First-principles data

formula & space group & system & observed & theory & remark & result \\
\hline
Sb$_2$Te$_3$ & - & nanosheet & - & PBE & without LO-TO splitting & maximum zone-center phonon frequency (no LO-TO splitting) 170 1/cm \\
In2GaAlO6 & P-6m2 & on the lattice of Sc2GaAlO6 & - & PBEsol & doubtful & orientationally averaged effective hole mass (harmonic average) 1.691 mₑ \\
GaAl$_3$N$_4$ & Pm-3m & at p = 6 GPa & Al0.75Ga0.25N (alloy, wurtzite, P63mc): band gap 5.25 eV (film, 300 K, deep-UV photoluminescence) & HSE06@PBE & - & computed band gap 3.38 eV \\
CrTa$_2$C$_3$ & Immm & biaxially strained by -1% in the (001) plane & - & PBEsol & - & net magnetic moment μ 0.34 μ_B/atom \\
BeCd$_4$Se$_2$Te$_3$ & Imm2 & - & - & PBEsol & - & orientationally averaged effective hole mass (harmonic average) 0.184 mₑ \\
MoTi$_4$C$_5$ & R-3m & - & - & LAK & - & near-Fermi-level density of states (DOS, window half-width ≈ 0.2 eV) 0.209 states/eV per atom \\
Cu$_4$ClI$_3$ & Cm & - & - & GFN1-xTB (tight binding) & - & computed minimum direct band gap 2.229 eV \\
NiCo$_3$Si$_8$ & R-3m & biaxially strained by -1% in the (0001) plane & - & PBEsol & - & a-axis lattice constant 3.724 Å; lattice constant c 37.22 Å; volumetric mass density 5.128 g cm⁻³; average distance from each atom to its closest neighbor 2.280 Å; shortest Si–neighbor distance in the first coordination shell 2.265 Å; maximum distance from Si to its first-shell neighbors 2.650 Å \\
TiTaC$_2$ & P4/mmm & - & - & SCAN & - & near-Fermi-level density of states (DOS, window half-width ≈ 0.2 eV) 0.278 states/eV per atom; average Fermi velocity 7.438 10⁵ m/s \\
SnS & Pnma & biaxially strained by -0.8% in the (010) plane & unstrained SnS (orthorhombic layered, Pnma): band gap 1.15 eV (80 K, optical absorption) & GW (G₀W₀@PBE) & doubtful: the k-points may have missed a band edge, or a crossing of bands & computed band gap 0.92 eV \\
WSSe & - & nanosheet & - & HSEsol & doubtful: the step to a band edge, which was taken from another method's bands, may not hold here & work function 4.86 eV \\
SnSiO$_4$ & I-4m2 & - & - & SevenNet-0 (machine-learned potential) & - & lowest Γ-point phonon frequency excluding acoustic modes (imaginary reported as negative) 13.89 1/cm \\